First-principles data

Crystal, Space group, System, Theory, Pourbaix decomposition energy at pH 7 and 1.23 V [eV/atom], "Mole fraction of constituent elements other than O and H leached or evolved as gas at 1.23 V, pH 7 [%]", Volume of oxygen-bearing solid decomposition products relative to the original volume at 1.23 V and pH 7
cubic KMgBO₃, P2₁3, pH: 7, "a Pourbaix diagram (r2SCAN, with tabulated energies of ions and oxides)", 0.33, 100, 0.0
FeSi2, P4/mmm, pH: 7, "a Pourbaix diagram (r2SCAN, with tabulated energies of ions and oxides)", 7.07, 67, 0.7
rhombohedral MnCo₃Si₄, R3, pH: 7, "a Pourbaix diagram (r2SCAN, with tabulated energies of ions and oxides)", 5.73, 50, 1.3
LuCuO3, Pnma, pH: 7, "a Pourbaix diagram (r2SCAN+U, with tabulated energies of ions and oxides)", 0.16, 50, 0.4
Ca7SnGe16O40, Cm, pH: 7, "a Pourbaix diagram (r2SCAN, with tabulated energies of ions and oxides)", 0.14, 96, 0.1
Ruddlesden-Popper Ba2ZrO4, I4/mmm, pH: 7, "a Pourbaix diagram (r2SCAN, with tabulated energies of ions and oxides)", 0.49, 67, 0.3
hexagonal Zr₄AlC₃, P6₃/mmc, pH: 7, "a Pourbaix diagram (r2SCAN, with tabulated energies of ions and oxides)", 7.19, 38, 1.5
ilmenite-type CuVO3, R-3, pH: 7, "a Pourbaix diagram (r2SCAN+U, with tabulated energies of ions and oxides)", 0.19, 17, 1.5
monoclinic Y₂O₂(O₂), C2/m, pH: 7, "a Pourbaix diagram (r2SCAN, with tabulated energies of ions and oxides)", 0.18, 100, 0.0
Ba16Hf3Ti12SiO48, I4mm, pH: 7, "a Pourbaix diagram (r2SCAN, with tabulated energies of ions and oxides)", 0.21, 50, 0.5
monoclinic Y₄Bi₈Ta₃NbO₂₈, P2/m, pH: 7, "a Pourbaix diagram (r2SCAN, with tabulated energies of ions and oxides)", 0.07, 19, 0.9
La2Sc2O5, Imma, pH: 7, "a Pourbaix diagram (r2SCAN, with tabulated energies of ions and oxides)", 0.93, 50, 0.5